a learned potential, harmonic, on a structure that the potential relaxed and DFT didn't predicts that cubic LiSiB [No. 216] has a minimum optical mode frequency at Γ from a machine-learning force field (MLFF, imaginary modes negative) of 537 cm-1, a highest Γ-point phonon frequency without LO-TO splitting (machine-learning potential) of 645 cm-1, a lowest cell-doubling zone-boundary phonon frequency (MLIP, imaginary modes shown as negative) of 280 cm-1, a largest imaginary phonon frequency from a machine-learning potential (given as negative, 0 if none) of 0 cm-1, a phonon ω_max (MLIP) of 713 cm-1 and a MLIP-predicted mean phonon wavenumber of 483 cm-1.
Experimentally, MoSe2 (monolayer, P63/mmc) has a highest zone-centre phonon of 355.1 cm⁻¹ (monolayer, 4 K, near-resonant Raman). a learned potential, harmonic, on a structure that the potential relaxed and DFT didn't predicts that 2H-MoSe2 [P63/mmc] has a minimum optical mode frequency at Γ from a machine-learning force field (MLFF, imaginary modes negative) of 23 cm-1, a highest Γ-point phonon frequency without LO-TO splitting (machine-learning potential) of 360 cm-1, a lowest cell-doubling zone-boundary phonon frequency (MLIP, imaginary modes shown as negative) of 16 cm-1, a largest imaginary phonon frequency from a machine-learning potential (given as negative, 0 if none) of 0 cm-1, a phonon ω_max (MLIP) of 360 cm-1 and a MLIP-predicted mean phonon wavenumber of 207 cm-1.
a learned potential, harmonic, on a structure that the potential relaxed and DFT didn't gives MgSiF6 [R-3] a minimum optical mode frequency at Γ from a machine-learning force field (MLFF, imaginary modes negative) of 104 cm-1, a highest Γ-point phonon frequency without LO-TO splitting (machine-learning potential) of 752 cm-1, a lowest cell-doubling zone-boundary phonon frequency (MLIP, imaginary modes shown as negative) of 99 cm-1, a largest imaginary phonon frequency from a machine-learning potential (given as negative, 0 if none) of 0 cm-1, a phonon ω_max (MLIP) of 887 cm-1 and a MLIP-predicted mean phonon wavenumber of 401 cm-1.
a learned potential, harmonic, on a structure that the potential relaxed and DFT didn't predicts that cubic scandium aluminum oxide Sc3Al5O12 [No. 230] has a minimum optical mode frequency at Γ from a machine-learning force field (MLFF, imaginary modes negative) of 142 cm-1, a highest Γ-point phonon frequency without LO-TO splitting (machine-learning potential) of 941 cm-1, a lowest cell-doubling zone-boundary phonon frequency (MLIP, imaginary modes shown as negative) of 138 cm-1, a largest imaginary phonon frequency from a machine-learning potential (given as negative, 0 if none) of 0 cm-1, a phonon ω_max (MLIP) of 941 cm-1 and a MLIP-predicted mean phonon wavenumber of 461 cm-1.
a learned potential, harmonic, on a structure that the potential relaxed and DFT didn't gives EuPdH3 [Pm-3m] (element: H) a minimum optical mode frequency at Γ from a machine-learning force field (MLFF, imaginary modes negative) of 118 cm-1, a highest Γ-point phonon frequency without LO-TO splitting (machine-learning potential) of 1078 cm-1, a lowest cell-doubling zone-boundary phonon frequency (MLIP, imaginary modes shown as negative) of -163 cm-1, a largest imaginary phonon frequency from a machine-learning potential (given as negative, 0 if none) of -163 cm-1 and a phonon ω_max (MLIP) of 1101 cm-1.
a learned potential, harmonic, on a structure that the potential relaxed and DFT didn't predicts that L12 Ni3Ge [Pm-3m] has a minimum optical mode frequency at Γ from a machine-learning force field (MLFF, imaginary modes negative) of 173 cm-1, a highest Γ-point phonon frequency without LO-TO splitting (machine-learning potential) of 300 cm-1, a lowest cell-doubling zone-boundary phonon frequency (MLIP, imaginary modes shown as negative) of 93 cm-1, a largest imaginary phonon frequency from a machine-learning potential (given as negative, 0 if none) of 0 cm-1, a phonon ω_max (MLIP) of 315 cm-1 and a MLIP-predicted mean phonon wavenumber of 196 cm-1.
a learned potential, harmonic, on a structure that the potential relaxed and DFT didn't gives monoclinic SiSeS [No. 14] a minimum optical mode frequency at Γ from a machine-learning force field (MLFF, imaginary modes negative) of 58 cm-1, a highest Γ-point phonon frequency without LO-TO splitting (machine-learning potential) of 601 cm-1, a lowest cell-doubling zone-boundary phonon frequency (MLIP, imaginary modes shown as negative) of 25 cm-1, a largest imaginary phonon frequency from a machine-learning potential (given as negative, 0 if none) of 0 cm-1, a phonon ω_max (MLIP) of 611 cm-1 and a MLIP-predicted mean phonon wavenumber of 269 cm-1.
a learned potential, harmonic, on a structure that the potential relaxed and DFT didn't predicts that cubic intermetallic Ti3Co5 [No. 229] has a minimum optical mode frequency at Γ from a machine-learning force field (MLFF, imaginary modes negative) of 54 cm-1, a highest Γ-point phonon frequency without LO-TO splitting (machine-learning potential) of 315 cm-1, a lowest cell-doubling zone-boundary phonon frequency (MLIP, imaginary modes shown as negative) of 46 cm-1, a largest imaginary phonon frequency from a machine-learning potential (given as negative, 0 if none) of 0 cm-1, a phonon ω_max (MLIP) of 328 cm-1 and a MLIP-predicted mean phonon wavenumber of 187 cm-1.
a learned potential, harmonic, on a structure that the potential relaxed and DFT didn't gives ZnSe2 [P-421m] a minimum optical mode frequency at Γ from a machine-learning force field (MLFF, imaginary modes negative) of 66 cm-1, a highest Γ-point phonon frequency without LO-TO splitting (machine-learning potential) of 287 cm-1, a lowest cell-doubling zone-boundary phonon frequency (MLIP, imaginary modes shown as negative) of 37 cm-1, a largest imaginary phonon frequency from a machine-learning potential (given as negative, 0 if none) of 0 cm-1, a phonon ω_max (MLIP) of 290 cm-1 and a MLIP-predicted mean phonon wavenumber of 154 cm-1.
a learned potential, harmonic, on a structure that the potential relaxed and DFT didn't predicts that tetragonal zirconium telluride Zr5Te4 [No. 87] has a minimum optical mode frequency at Γ from a machine-learning force field (MLFF, imaginary modes negative) of 74 cm-1, a highest Γ-point phonon frequency without LO-TO splitting (machine-learning potential) of 217 cm-1, a lowest cell-doubling zone-boundary phonon frequency (MLIP, imaginary modes shown as negative) of 37 cm-1, a largest imaginary phonon frequency from a machine-learning potential (given as negative, 0 if none) of 0 cm-1, a phonon ω_max (MLIP) of 224 cm-1 and a MLIP-predicted mean phonon wavenumber of 147 cm-1.
a learned potential, harmonic, on a structure that the potential relaxed and DFT didn't predicts that monoclinic Mg2GeSiN4 [No. 7] has a minimum optical mode frequency at Γ from a machine-learning force field (MLFF, imaginary modes negative) of 179 cm-1, a highest Γ-point phonon frequency without LO-TO splitting (machine-learning potential) of 909 cm-1, a lowest cell-doubling zone-boundary phonon frequency (MLIP, imaginary modes shown as negative) of 137 cm-1, a largest imaginary phonon frequency from a machine-learning potential (given as negative, 0 if none) of 0 cm-1, a phonon ω_max (MLIP) of 1000 cm-1 and a MLIP-predicted mean phonon wavenumber of 496 cm-1.